Calculated properties

When In<sub>25</sub>Se<sub>24</sub> [Cm, monoclinic] is calculated with r2SCAN+rVV10, the cell volume per atom is 29 Å³ per atom. We ran r2SCAN+rVV10 on Ra<sub>3</sub>Te<sub>4</sub>Zn(001) [Pnma, orthorhombic] and found that its VBM depth below vacuum is 4.8 eV. We ran PBEsol on double perovskite BYNO and found that its cell volume per atom is 15 Å³ per atom. Experiment gives it a volume of 14.99 Å³/atom (diffraction). We ran r2SCAN+rVV10 on ZB gallium arsenide(110) and found that its VBM depth below vacuum is 5.2 eV. As measured, it has an ionisation energy of 5.5 eV (zinc blende, single crystal, (110) face, cleaved in UHV). When CaMn2O4 [Pnma] is calculated with r2SCAN+U, the shear modulus G is 74 GPa and the E-modulus is 188 GPa. When EuPd<sub>15</sub>Se<sub>32</sub> [P1, triclinic] is calculated with r2SCAN+rVV10, the formation enthalpy is -0.4 eV/atom. When ScSeCl [Pmmn] is calculated with QSGW with the vertex, the vertex-corrected QSGW band gap is 2.95 eV and the vertex-corrected QSGW direct band gap is 3.08 eV. When CaIn<sub>2</sub>S<sub>8</sub>Sc<sub>4</sub> [C2/m, monoclinic] is calculated with r2SCAN+rVV10, the formation enthalpy is -1.9 eV/atom. We ran r2SCAN+rVV10 on GaNi<sub>2</sub>Sn [Pmn2<sub>1</sub>, orthorhombic] and found that its net spin moment is 0.0 Bohr magnetons per atom. When AuCu<sub>4</sub>Th [F-43m, cubic] is calculated with r²SCAN, the cell volume per atom is 16 Å³ per atom. We ran the study of a defect (r2SCAN, against HSE06's band edges) on the point defect H<sub>i</sub> in AlAs<sub>4</sub>CuSi<sub>2</sub> [I-4, tetragonal] and found that its defect formation energy E<sub>f</sub> (E<sub>F</sub> at midgap, most favorable chemical potentials) is 1.84 eV. We ran r2SCAN+rVV10 on the (110) surface of TlIn3P4S16 [P-4] (remark: about 0.3 eV less on a face of like energy) and found that its depth of the valence band maximum below the vacuum level in semilocal DFT is 6.75 eV and its electron affinity (semilocal DFT) is 4.88 eV. We ran r²SCAN on AlRh<sub>3</sub>(213) [I4/mmm, tetragonal] and found that its electron work function is 4.7 eV. When Au<sub>5</sub>In<sub>20</sub>LiNaRh<sub>5</sub> [Cm, monoclinic] is calculated with r²SCAN, the formation enthalpy is -0.4 eV/atom. We ran r²SCAN on Bi<sub>2</sub>Ca<sub>4</sub>O<sub>9</sub> [P-3c1, trigonal] and found that its net spin moment is 0.0 Bohr magnetons per atom. We ran r²SCAN on CaF<sub>2</sub>NRbSr(01-11) [P3m1, trigonal] and found that its E<sub>surf</sub> is 0.5 J/m². When Cu9Mg4Cd2Sb3O18 [C2/m] is calculated with r2SCAN+rVV10, the net spin moment is 0.0 Bohr magnetons per atom. When magnesium sulfide (MgS) [Pnma, orthorhombic] is calculated with TDDFT on the F centre (PBE0, in an embedded cluster), the average TD-DFT excitation energy of the F-center absorption band is 3.25 eV, the TD-DFT energy of the lowest component of the F-centre absorption band is 2.92 eV and the F-center band splitting (TDDFT) is 0.70 eV. We ran HSE06 on AlGaTe<sub>3</sub> [Cc, monoclinic] and found that its calculated band gap is 1.4 eV. We ran r²SCAN on Al<sub>2</sub>Bi<sub>2</sub>KRu<sub>6</sub>Ti<sub>6</sub> [Pmm2, orthorhombic] and found that its formation enthalpy is -0.7 eV/atom. When BaO3 [P-421m] is calculated with HSE06, the calculated lowest direct bandgap is 4.33 eV and the calculated band gap with SOC is 4.28 eV. When MnNi<sub>31</sub>O<sub>32</sub> [P2/m, monoclinic] is calculated with r2SCAN+U, the maximum magnetic moment on an individual atom is 4.17 μ_B, the μ_0M_s is 0.06 T and the energy by which FM order is favored over the best competing order is -107 meV per magnetic atom. We ran r²SCAN on Sc<sub>4</sub>Se<sub>4</sub>Te [I4/m, tetragonal] and found that its shear modulus G is 44 GPa and its E-modulus is 108 GPa. We ran r2SCAN+rVV10 on BeCd<sub>3</sub>Te<sub>4</sub> [P-43m, cubic] and found that its shear modulus G is 18 GPa and its E-modulus is 47 GPa. When GaIr<sub>8</sub>Si<sub>3</sub>Zn<sub>4</sub> [P4/mmm, tetragonal] is calculated with r²SCAN, the shear modulus G is 87 GPa and the E-modulus is 233 GPa. When ZrGa2Al [P4/mmm] is calculated with r²SCAN, the density is 6.29 g/cc, the signed distance to the hull of all other phases (positive above) is 75 meV per atom, the cohesive energy per atom is 4.22 eV/atom and the DOS(E<sub>F</sub>) is 0.40 per eV per atom. We ran r²SCAN on GeSi [P-3m1] and found that its net spin moment is 0.0 Bohr magnetons per atom. We ran r²SCAN on the point defect V<sub>Pb</sub><sup>0</sup> in Au<sub>3</sub>NiPb<sub>4</sub>Y<sub>4</sub> [P-43m, cubic] and found that its vacancy-induced change in total magnetic moment is 0.00 μ_B. We ran r²SCAN on Al<sub>2</sub>Ca<sub>2</sub>Cd<sub>15</sub>O<sub>32</sub>Si<sub>6</sub> [P-1, triclinic] and found that its formation enthalpy is -2.2 eV/atom. We ran r²SCAN on GeLaSc [P-62m, hexagonal] and found that its cell volume per atom is 26 Å³ per atom. When Te4O9 [R-3] is calculated with HSE06, the calculated band gap is 3.6 eV. When Mo4AuGaN2 [P2/m] is calculated with r²SCAN, the cell volume per atom is 13 Å³ per atom.